DFT results

Formula; Symmetry; Case; experiment; Method; Remark; Computed direct gap E_g,dir [eV]
Zn2ScAl3O8; Cm; -; -; PBEsol; -; 2.712
YInN₂; P3̄m1, No. 164; on the lattice of YScN2; -; HSE06; -; 1.913
Ge3SO6; Cmcm; -; -; HSE06@PBE; -; 3.969
ZrSi₃O₈; C2/m, No. 12; -; -; r²SCAN+rVV10; -; 3.564
B4 magnesium monosulfide; -; started as Cmc21; -; GW (G0W0 from PBE); -; 5.129
SnSi₇; Pmm2, No. 25; -; -; GW (G0W0 from PBEsol); doubtful: the step to a band edge, which was taken from another method's bands, may not hold here; 0.789
lithium cesium chromate; F4̄3m, No. 216; -3% biaxial strain in the (111) plane; -; HSEsol; -; 4.115
GaAl₃O₆; R3, No. 146; -; GaAl3O6 (alloy, R-3c): band gap = 7.88 eV (film, XPS energy-loss onset); r2SCAN; -; 5.858
In₄Ga₃BN₈; Pm, No. 6; -; -; LDA; -; 0.331
Rb₂LiBiCl₆; P4/mmm, No. 123; -; -; revPBE; -; 1.578
InGaAl2Sb4; Pm; -1.5% uniaxial strain along [001], other dimensions held; -; PBE0@PBE; -; 1.422
GeSi3O8; Cmmm; +1% biaxial strain in the (001) plane, other dimensions held; -; HSE06@PBE; -; 5.684